Volume, by material and method

### C6H6Cl2KNO3S (P21/c)
| source | value | notes |
|---|---|---|
| r2SCAN+rVV10 | 12.28 Å³/atom | calculated |
| expt. | 13.06 Å³/atom | 293 K, diffraction |

### Rb4U5O16Cl2 (P21/c)
| source | value | notes |
|---|---|---|
| r²SCAN | 18.97 Å³/atom | calculated |
| expt. | 18.68 Å³/atom | 296 K, diffraction |

### Ir2ZnB2 (I4/mmm)
| source | value | notes |
|---|---|---|
| a learned potential, on a structure that the potential relaxed and DFT didn't, by a learned potential, on a structure that it relaxed and DFT didn't | 10.93 Å³/atom | calculated |
| expt. | 11.08 Å³/atom | diffraction |

### Sr5In3 (I4/mcm)
| source | value | notes |
|---|---|---|
| r²SCAN | 39.76 Å³/atom | calculated |
| PBE | 40.04 Å³/atom | calculated |
| revTPSS | 38.86 Å³/atom | calculated |
| r2SCAN+rVV10 | 39.04 Å³/atom | calculated |
| expt. | 39.25 Å³/atom | diffraction |

### La5Sn3Br (P63/mcm)
| source | value | notes |
|---|---|---|
| r²SCAN | 31.95 Å³/atom | calculated |
| PBE | 31.85 Å³/atom | calculated |
| expt. | 30.97 Å³/atom | diffraction |

### AgUVO6 (P21/c)
| source | value | notes |
|---|---|---|
| r²SCAN | 14.58 Å³/atom | calculated |
| r2SCAN+U | 14.55 Å³/atom | calculated |
| r2SCAN+rVV10 | 13.76 Å³/atom | calculated |
| expt. | 14.01 Å³/atom | diffraction |

### K3Fe2Se4 (Pnma)
| source | value | notes |
|---|---|---|
| r2SCAN+rVV10 | 27.41 Å³/atom | calculated |
| expt. | 28.14 Å³/atom | diffraction |

### C6H12CaN4O9S2 (P-1)
| source | value | notes |
|---|---|---|
| r2SCAN+rVV10 | 9.64 Å³/atom | calculated |
| expt. | 10.04 Å³/atom | 298 K, diffraction |

### CsC6O3NH4 (P21/c)
| source | value | notes |
|---|---|---|
| r²SCAN | 12.84 Å³/atom | calculated |
| r2SCAN+rVV10 | 12.08 Å³/atom | calculated |
| expt. | 12.73 Å³/atom | 296 K, diffraction |

### 6H-perovskite Ba3BiIr2O9
| source | value | notes |
|---|---|---|
| r²SCAN | 15.05 Å³/atom | calculated |
| expt. | 15.18 Å³/atom | diffraction |
| expt. | 15.04 Å³/atom | diffraction |

### salesite (Cu(IO3)(OH))
| source | value | notes |
|---|---|---|
| r²SCAN | 12.5 Å³/atom | calculated |
| r2SCAN+rVV10 | 11.82 Å³/atom | calculated |
| expt. | 12.35 Å³/atom | diffraction |

### BaCu4TiO(PO4)4 (P4212)
| source | value | notes |
|---|---|---|
| r2SCAN+U | 12.21 Å³/atom | calculated |
| r²SCAN | 12.21 Å³/atom | calculated |
| expt. | 12.16 Å³/atom | 294 K, diffraction |